First-principles data

At the hybrid DFT (HSE06) level, CaLa2HfO6 [P-6m2] shows a computed lowest direct bandgap of 1.818 eV and a median optical transition energy of 9.945 eV.
At the SCAN+rVV10 level, IrBa2O4 [P2/m] shows a largest on-site spin moment of 0.573 μ_B. As measured, IrBa2O4 (I4/mmm) has an ordered moment of 0.34 μB (for Ir, muon spin rotation).
At the DFT (LDA) level, AlTa2 [I4/mmm] (remark: doubtful: it includes the strain energy of another functional's geometry) shows an E_f of -0.09 eV/atom. Experiment gives AlTa2 (P42/mnm) a formation enthalpy of -34.2 kJ/mol, or -0.118 eV/atom (298 K, Knudsen effusion mass spectrometry).
At the MACE-MPA-0 (machine-learned potential) level, CoIrGe2Si2 [R-3m] shows a C44 of 39.64 GPa, a Poisson's ratio ν_H in the Hill approximation of 0.401, a v_L (polycrystal) of 5.009 km/s, a polycrystalline transverse sound velocity of 2.035 km/s and a Debye temperature (elastic) of 276.5 K.
According to r²SCAN+D3(BJ), PtZr2Se3Te2S [Cm] (remark: doubtful: the gap is so narrow that the bands may be crossed or inverted) has a computed lowest direct bandgap of 0.158 eV.
According to DFT-PBEsol, MgPdAu6 [I4/mmm] (-2.4% biaxial strain in the (001) plane) has a DOS near E_F (about ±0.2 eV) of 0.281 states/eV per atom and an average in-plane stress (σ_xx + σ_yy)/2 (tensile > 0) of -3.866 GPa.
At the DFT (r2SCAN) level, Ga12Mo [Im-3] (remark: doubtful) shows an atomic volume of 17.7 Å³/atom.
According to DFT (r2SCAN), Zr4Ti2BSb2 [Amm2] has an atomic volume of 19.3 Å³/atom.
At the DFT-PBEsol level, Pb2HfCaO6 [F-43m] shows a lowest zone-center optical phonon frequency (negative if imaginary) of -219.6 cm-1, a one-third of the trace of the high-frequency dielectric tensor of 5.799, an absorption edge at α = 10 μm⁻¹ of 3.538 eV, a reflectance R at λ = 589 nm of 19.85 %, an index of refraction n for 589 nm light of 2.607 and an absorption index k at 589 nm of 0.000.
At the DFT (r2SCAN) level, HfCuN2 [I41/amd] shows an E_f of -0.93 eV/atom.
At the SCAN level, Al6W2Ti [C222] (at 9 GPa) shows a DOS near E_F (about ±0.2 eV) of 0.756 states/eV per atom.
At the GW (G0W0@r²SCAN) level, In2CaI4 [C2/m] shows a computed E_gap of 3.59 eV.